First-principles data

MnFeOs3 (Cmcm) / r2SCAN meta-GGA / modulus of rigidity: 157 GPa / elastic modulus (E): 396 GPa
B2 LuIr / r2SCAN meta-GGA / modulus of rigidity: 43 GPa / elastic modulus (E): 119 GPa
UCo3B2 (P6/mmm) / r2SCAN meta-GGA / modulus of rigidity: 135 GPa / elastic modulus (E): 342 GPa
UTaO5 (C2/c) / r2SCAN+U / modulus of rigidity: 92 GPa / elastic modulus (E): 240 GPa
Ag3In2(PO4)3 (C2/c) / r2SCAN+rVV10 / modulus of rigidity: 39 GPa / elastic modulus (E): 103 GPa
MoSi (P4/nmm) / r2SCAN meta-GGA / modulus of rigidity: 158 GPa / elastic modulus (E): 388 GPa
BaRh4Al4 (P4/mmm) / r2SCAN meta-GGA / modulus of rigidity: 61 GPa / elastic modulus (E): 148 GPa
LiAuSc6I12 (R-3) / r2SCAN+rVV10 / modulus of rigidity: 18 GPa / elastic modulus (E): 44 GPa
ScSi2 (Cmcm) / r2SCAN meta-GGA / modulus of rigidity: 74 GPa / elastic modulus (E): 175 GPa
Nb8Ga3N4 (P-6m2) / r2SCAN meta-GGA / modulus of rigidity: 95 GPa / elastic modulus (E): 247 GPa
NiPt2 (P63/mmc) / r2SCAN meta-GGA / modulus of rigidity: 81 GPa / elastic modulus (E): 218 GPa
Rb2NaInBi2 (Ibam) / r2SCAN+rVV10 / modulus of rigidity: 10 GPa / elastic modulus (E): 24 GPa
ScPd5Si (P4/mmm) / r2SCAN meta-GGA / modulus of rigidity: 70 GPa / elastic modulus (E): 184 GPa
GaTi4N3 (P63/mmc) / r2SCAN meta-GGA / modulus of rigidity: 158 GPa / elastic modulus (E): 381 GPa
WPt (R-3m) / r2SCAN meta-GGA / modulus of rigidity: 54 GPa / elastic modulus (E): 154 GPa
Ru2B3 (P63/mmc) / r2SCAN meta-GGA / modulus of rigidity: 190 GPa / elastic modulus (E): 475 GPa
Lu8O11 (Cc) / DFT (PBEsol) / modulus of rigidity: 64 GPa / elastic modulus (E): 168 GPa
In3SbTe2 (P-3m1) / r2SCAN+rVV10 / modulus of rigidity: 27 GPa / elastic modulus (E): 69 GPa
La3NTe3 (Pnma) / r2SCAN meta-GGA / modulus of rigidity: 22 GPa / elastic modulus (E): 56 GPa
BaYSc4Te8 (P2/m) / r2SCAN meta-GGA / modulus of rigidity: 23 GPa / elastic modulus (E): 56 GPa
MoO3 (P212121) / r2SCAN meta-GGA / modulus of rigidity: 35 GPa / elastic modulus (E): 84 GPa
Ca3Cd2O5 (R-3m) / r2SCAN+rVV10 / modulus of rigidity: 66 GPa / elastic modulus (E): 169 GPa
Cu2ZnSnTe3Se (Cm) / r2SCAN+rVV10 / modulus of rigidity: 24 GPa / elastic modulus (E): 64 GPa
TlBiS2 (R-3m) / r2SCAN+rVV10 / modulus of rigidity: 25 GPa / elastic modulus (E): 64 GPa
ScMg2Si2 (P4/mbm) / r2SCAN meta-GGA / modulus of rigidity: 38 GPa / elastic modulus (E): 96 GPa
B13C2 (R-3m) / r2SCAN meta-GGA / modulus of rigidity: 165 GPa / elastic modulus (E): 399 GPa [experimental value: shear modulus = 203 GPa, Young's modulus = 475 GPa]
Nb6W5Pd (P4/mmm) / r2SCAN meta-GGA / modulus of rigidity: 79 GPa / elastic modulus (E): 214 GPa
Sr3CuMgP2F3 (P-3m1) / r2SCAN meta-GGA / modulus of rigidity: 43 GPa / elastic modulus (E): 106 GPa
NaInTe2 (R-3m) / r2SCAN+rVV10 / modulus of rigidity: 21 GPa / elastic modulus (E): 53 GPa
Ti5TaPd8 (Pmmm) / r2SCAN meta-GGA / modulus of rigidity: 49 GPa / elastic modulus (E): 133 GPa
Ta3Hg2C2 (R-3m) / r2SCAN meta-GGA / modulus of rigidity: 79 GPa / elastic modulus (E): 206 GPa
Sr10PbBi4HfO24 (P-1) / r2SCAN meta-GGA / modulus of rigidity: 57 GPa / elastic modulus (E): 147 GPa